DFT results

## orthorhombic MgTe3Zn2 [Imm2]
HSE06 hybrid DFT results
calculated energy gap: 2.5 eV

## Mg5S4Se [R3m]
HSE06 hybrid DFT results
remark: without LO-TO splitting
highest-frequency Γ mode without LO–TO splitting: 409 cm⁻¹

## orthorhombic carbon dioxide (CO2) [C2221]
DFT (PBEsol) results
remark: without LO-TO splitting
highest-frequency Γ mode without LO–TO splitting: 1244 cm⁻¹
observed: CO2 (alpha-CO2 (cubic), Pa-3): highest zone-centre phonon = 2344 cm⁻¹ (film, 65 K, infrared transmission spectroscopy)

## cubic Cd3GeN [Pm-3m], at the lattice parameters of Mg3GeN
AM05 results
calculated energy gap: 0.0 eV

## monoclinic CdGaInSe2Te2 [C2], [001] axis strained uniaxially by +2.4%
AM05 results
calculated lowest direct band-gap energy E_dir: 0.945 eV

## columbite-type stannic oxide
PET-OMAD-S (machine-learned potential) results
volume: 12 Å³ per atom
observed: SnO2 (P42/mnm): volume = 11.92 Å³/atom (diffraction)

## cubic CuGeZn [F-43m]
AM05 results
density of states within about 0.2 eV of the Fermi energy: 0.304 states/eV per atom
mean Fermi speed: 11.01 10⁵ m/s
polycrystalline shear modulus in the Voigt-Reuss-Hill approximation: 29.62 GPa
VRH Young's modulus: 80.68 GPa
C11: 122.7 GPa
C12: 84.48 GPa

## trigonal Ba3Hf2O9Pb [P-3m1]
r2SCAN meta-GGA results
remark: doubtful
reciprocal of the direction-averaged inverse hole effective mass: 1.257 m_e